Experiment gives Ni3B (Pnma) a volume of 9.48 Å³/atom (293 K, diffraction). Within BEEF-vdW, orthorhombic trinickel boride (Ni3B) in Pnma, no. 62 is found to have a volume of 10 Å³/atom.
As measured, Ga4SnSe7 (Pc) has a volume of 26.25 Å³/atom (293 K, diffraction). monoclinic Ga4SnSe7 in Pc, no. 7 was studied in r2SCAN0, where its volume equals 27 Å³/atom.
Measurements on CsYZnSe3 (Cmcm) find a volume of 29.82 Å³/atom (153 K, diffraction). Within r2SCAN+D3, orthorhombic CsYZnSe3 in Cmcm, no. 63 is found to have a volume of 30 Å³/atom.
In experiments on HoRh2 (Fd-3m), the volume is 17.06 Å³/atom (diffraction). cubic Laves phase HoRh2 was studied in MACE-MPA-0 (a learned potential that was trained on PBE), at its own relaxed structure and not DFT's, where its volume equals 18 Å³/atom.
As measured, SnO2 (P42/mnm) has a volume of 11.92 Å³/atom (diffraction). Within r2SCAN+D3, rutile tin(IV) oxide in P42/mnm, no. 136 is found to have a volume of 12 Å³/atom.
Within HSEsol, PdIn in Pm-3m is found to have a volume of 17 Å³/atom.
In experiments on AgIO3 (Pca21), the volume is 15.94 Å³/atom (diffraction). Within r2SCAN+D4, orthorhombic silver(I) iodate (AgIO3) in Pca21, no. 29 is found to have a volume of 15 Å³/atom.
In experiments on CaZn2P2 (P-3m1), the volume is 19.31 Å³/atom (diffraction). Within revPBE+D3, trigonal CaZn2P2 in P-3m1, no. 164 is found to have a volume of 18 Å³/atom.
Experiment gives AgInSe2 (I-42d) a volume of 27.00 Å³/atom (diffraction). tetragonal AISe was studied in B3LYP, where its volume equals 30 Å³/atom.
orthorhombic ZnSiN2 in Pna21 was studied in optB88-vdW, where its volume equals 10 Å³/atom.
Experiment gives LiBaB9O15 (R-3c) a volume of 11.37 Å³/atom (293 K, diffraction). Within vdW-DF2, LiBaB9O15 in R-3c is found to have a volume of 12 Å³/atom.
Experiment gives Ca3Fe2Si3O12 (Ia-3d) a volume of 10.96 Å³/atom (diffraction). andradite garnet Ca3Fe2Si3O12 was studied in DFT-PBEsol, where its volume equals 11 Å³/atom.
When Th2Se5 (Pbcn) is measured, the volume is 24.07 Å³/atom (diffraction). orthorhombic Th2Se5 in Pbcn, no. 60 was studied in PBE0, where its volume equals 24 Å³/atom.
Measurements on RbPSe6 (Pca21) find a volume of 28.92 Å³/atom (293 K, diffraction). Within vdW-DF-cx, orthorhombic RbPSe6 in Pca21, no. 29 is found to have a volume of 28 Å³/atom.
In experiments on Rb2O (Fm-3m), the volume is 25.52 Å³/atom (diffraction). antifluorite rubidium(I) oxide was studied in DFT-PBE, where its volume equals 27 Å³/atom.
As measured, MgI2 (P-3m1) has a volume of 34.18 Å³/atom (150 K, diffraction). Within vdW-DF-cx, CdI2-type magnesium diiodide in P-3m1, no. 164 is found to have a volume of 34 Å³/atom.
spinel zinc cobaltite was studied in BLYP, where its volume equals 10 Å³/atom.
Within DFT-PBE, rock-salt thorium(IV) carbide in Fm-3m, no. 225 is found to have a volume of 19 Å³/atom.
In experiments on Bi2Se3 (R-3m), the volume is 28.38 Å³/atom (diffraction). rhombohedral dibismuth triselenide was studied in r2SCAN+rVV10, where its volume equals 29 Å³/atom.
In the lab, K3Mo10O30 (C2/m) shows a volume of 14.08 Å³/atom (diffraction). Within HSE06+D3, blue bronze K3Mo10O30 is found to have a volume of 14 Å³/atom.
In experiments on Sn2Ta2O7 (Fd-3m), the volume is 13.08 Å³/atom (diffraction). cubic Sn2Ta2O7 in Fd-3m, no. 227 was studied in DFT-HSE06, where its volume equals 14 Å³/atom.
In the lab, HgSe (F-43m) shows a volume of 27.98 Å³/atom (diffraction). Within DFT-PBEsol, tiemannite (mercury(II) selenide) is found to have a volume of 29 Å³/atom.
Experimentally, RbCl (Fm-3m) has a volume of 35.63 Å³/atom (diffraction). Within revPBE, B1 rubidium chloride is found to have a volume of 41 Å³/atom.
When YbP (Fm-3m) is measured, the volume is 21.39 Å³/atom (diffraction). YbP in Fm-3m was studied in r2SCAN+D3, where its volume equals 22 Å³/atom.
In the lab, RuP4 (P-1) shows a volume of 15.44 Å³/atom (diffraction). Within r2SCAN+D4, β-RuP4 in P-1 is found to have a volume of 15 Å³/atom.
Experimentally, Ta4AlC3 (P63/mmc) has a volume of 12.64 Å³/atom (293 K, diffraction). hexagonal Ta4AlC3 in P63/mmc, no. 194 was studied in PBE+D3, where its volume equals 13 Å³/atom.
As measured, NaF (Fm-3m) has a volume of 12.49 Å³/atom (341 K, diffraction). rock-salt sodium fluoride was studied in LAK, where its volume equals 12 Å³/atom.
cubic Laves phase LuAl2 in Fd-3m, no. 227 was studied in B3LYP, where its volume equals 20 Å³/atom.
When RbBO2 (R-3c) is measured, the volume is 16.12 Å³/atom (293 K, diffraction). rhombohedral rubidium metaborate (RbBO2) in R-3c, no. 167 was studied in PET-OMat (a learned potential that was trained on PBE), at its own relaxed structure and not DFT's, where its volume equals 17 Å³/atom.
In experiments on Pd3Pb (Pm-3m), the volume is 16.16 Å³/atom (diffraction). cubic Pd3Pb in Pm-3m, no. 221 was studied in AM05, where its volume equals 16 Å³/atom.
monoclinic calcium metavanadate (CaV2O6) in C2/m, no. 12 was studied in DFT-r2SCAN, where its volume equals 14 Å³/atom.
Experimentally, Cu12Sb4S13 (I-43m) has a volume of 19.00 Å³/atom (295 K, diffraction). Within revPBE, Cu12Sb4S13 tetrahedrite is found to have a volume of 20 Å³/atom.